Sc$_{8}$Bi$_{3}$SbS$_{4}$ (Fmm2) | PET-OMAD-S (machine-learned potential) | formation energy -1.3 eV/atom
Mn$_{2}$Co$_{8}$Al$_{5}$In (P2/m) | SevenNet-0 (machine-learned potential) | formation energy -0.4 eV/atom
Ag3Sn (Cmcm) | DFT-PBEsol | formation energy 0.0 eV/atom [expt.: Ag3Sn (Pmmn): formation enthalpy = -18.8 kJ/mol (extrapolated from measurements at 327 to 427 K, at 298 K, by electromotive force measurements)]
LaRh$_{6}$Sn$_{4}$ (P$\bar{6}$m2) | DFT-r2SCAN | formation energy -0.6 eV/atom
Ca$_{2}$Co$_{2}$BC (Imma) | DFT-r2SCAN | formation energy -0.2 eV/atom
Bi$_{2}$In$_{3}$SbTe$_{9}$ (Cm) | r2SCAN+SOC (remark: doubtful: it includes the strain energy of another functional's geometry) | formation energy -0.3 eV/atom
Ca4YSe5 (I4/m) | r2SCAN+rVV10 | formation energy -2.3 eV/atom
Sr$_{2}$SnO$_{4}$ (P4$_{2}$/ncm) | MS0 (remark: doubtful: it includes the strain energy of another functional's geometry) | formation energy -2.6 eV/atom
Ga$_{4}$SiO$_{8}$ (C2/m) | r2SCAN+D4 | formation energy -2.3 eV/atom
Fe$_{2}$RuSn$_{3}$ (Imma) | DFT-HSE06 (remark: doubtful: it includes the strain energy of another functional's geometry) | formation energy -0.1 eV/atom
Al$_{3}$InO$_{6}$ (C2/m) | SevenNet-0 (machine-learned potential) | formation energy -2.5 eV/atom
PbCdZn2Se4 (I-4) | DFT-HSE06 | formation energy -0.7 eV/atom